* SrAgGe₃ (I4mm): PET-OMat-S (machine-learned potential) ΔH_f -0.30 eV atom⁻¹
* Nb3VTe8, Sb substituting for Te (next to 2 Nb and 1 V) in a sheet, 12.5% Sb: LDA (remark: not the ground state; doubtful) work function φ 4.89 eV
* TiTaMoRu (F4̄3m): r2SCAN average DOS within approximately ±0.4 eV of the Fermi level 0.657 states/eV per atom
* Mo₃S₃Se₂Te (P1), neutral O interstitial (Oᵢ), simulation box of 36 atoms: HSE06+D3(BJ) theoretical maximum bandgap in the neighbourhood of the Fermi energy 1.340 eV, theoretical HOMO-LUMO energy gap ΔE_HL 1.340 eV
* Fe3Co2Pt7Ni2 (P4/mmm), Al substituting for Pt (next to 8 Co and 4 Pt), 7.14% Al: PBEsol cell parameter a 2.665 angstrom, c-axis lattice parameter 25.68 angstrom, mean distance between the dopant and its 12 nearest neighbours 2.643 angstrom, per-atom volume change ΔV/V_0 -0.555 %
* PdNiF₆ (R3̄), Cu incorporated on the Ni sublattice (CuNi), site fraction 1/4: PBEsol total magnetic moment per cell 7 μB, maximum local spin moment 1.558 μB
* Hg3SSe2 (Cc): Stillinger-Weber (force field) (remark: without LO-TO splitting) highest phonon wavenumber at q = 0 (without LO–TO splitting) 337 1/cm
* Ti₃Rh₂In₃ (P6̄2m), neutral Rh antisite on the Ti site (RhTi), simulation box of 24 atoms: r2SCAN+SOC average DOS within approximately ±0.4 eV of the Fermi level 0.647 states/eV per atom
* In₅AlN₄As₂ (P3m1), neutral missing As atom (VAs) (next to 4 In), simulation box of 36 atoms: r2SCAN+D4 average DOS within approximately ±0.4 eV of the Fermi level 0.129 states/eV per atom
* AuAlS₂(101) surface (P4₂/m), film thickness 16.7 Å: mTASK ionisation energy 6.55 eV
* KSnH(010) surface (P2₁/m), film thickness 11.4 Å: PBEsol ionisation energy 3.01 eV
* Hf₂TiS₄Se₂ (C2/m): r2SCAN+D3(BJ) hole effective mass (harmonic mean over directions) 0.263 m_e
* Mg₃RhAg₂(101̄0) surface (P3̄m1), film thickness 11.8 Å: r2SCAN average DOS within approximately ±0.2 eV of the Fermi level 0.368 states/eV per atom
* Rb₃NaMo₂O₈ (P3̄m1), Ta incorporated on the Mo sublattice (TaMo), site fraction 1/6: r2SCAN theoretical maximum bandgap in the neighbourhood of the Fermi energy 4.705 eV, theoretical HOMO-LUMO energy gap ΔE_HL 0.000 eV; vs experiment: undoped Rb3NaMo2O8 (P-3m1): optical gap 4.84 eV (UV-vis-NIR diffuse reflectance edge)
* Mo3Re2S10 (Cm), neutral Mo vacancy (site 2 of 3), 30-atom cell: optB86b-vdW (remark: doubtful: the average over energy may be far from the value at the Fermi level itself, and can even change the other way) average DOS within approximately ±0.4 eV of the Fermi level 0.195 states/eV per atom
* LuAu3, (100) film, about 7 Å thick, with Cu for the outermost Au: r2SCAN average DOS within approximately ±0.2 eV of the Fermi level 0.404 states/eV per atom
* HfTaAl₄ (F4̄3m), neutral missing Al atom (VAl), simulation box of 24 atoms: r2SCAN-L average DOS within approximately ±0.4 eV of the Fermi level 0.323 states/eV per atom
* CuInSTe(010) surface (Cc), film thickness 4.1 Å: WC ionisation energy 5.15 eV
* FeAl₆Ge₂ (P6̄2m): PBEsol incompressibility 94 GPa
* SnSiC₄N₈ (P4̄3m): PET-MAD-S 1.6 (machine-learned potential) (remark: doubtful: the cell and its end members may not have kept one structure) excess enthalpy over a mechanical mixture of Pn3̄m SiC₂N₄ and Pn3̄m SnC₂N₄ 1.134 meV per atom
* TaSiP, (100)-cut slab, thickness ≈ 8 Å, indices referred to the ordered cell, V substituted for the outermost Ta: LDA total magnetic moment per atom 0.00 Bohr magnetons per atom
* Rb₂ZnAsH(010) surface (P2₁/m), film thickness 8.4 Å: HSE12s theoretical minimum direct band gap 1.466 eV
* Mg5NiZn4 (P4/mmm): PET-OMat-S (machine-learned potential) elastic constant C44 41.87 GPa, Poisson's ratio ν_H in the Hill approximation 0.333
* FeSO₄(100) surface (Pmn2₁), film thickness 11.9 Å: HSE06 (remark: not the ground state) mean nearest-neighbour (NN) spacing 1.563 angstrom, slab thickness d between the centres of the outermost atoms 11.22 angstrom, shortest interatomic distance d_min 1.446 angstrom
* SiO₂ (Ibam), Cd incorporated on the Si sublattice (CdSi) (site 2 of 2), 16.7% Cd substitution: rSCAN total magnetic moment per cell 2 μB, maximum local spin moment 0.565 μB
* Mg₅In(100) surface (Amm2), film thickness 6.5 Å: PBEsol theoretical band-gap energy 0.00 eV
* Fe₄Rh₅Zn(110) surface (P4/mmm), film thickness 6.3 Å: HSEsol work function φ 4.66 eV
* NbRuNiAl (F4̄3m): HSE06 theoretical band-gap energy 0.00 eV
* TaW₂ReSe₈ (Pmm2): r2SCAN (remark: doubtful: it includes the strain energy of another functional's geometry) ΔH_f -0.57 eV atom⁻¹
* La2Cu2O5 (C2/m), (100) surface, 12.2 Å film: OFR2 average DOS within approximately ±0.2 eV of the Fermi level 0.278 states/eV per atom
* TiTa2NbMo4 (R-3m), (11-20) surface, 4.5 Å film: PBEsol E_surf 2.82 J m-2
* Bi₃Sb₃S₄Te₅ (P1): LDA theoretical band-gap energy 0.48 eV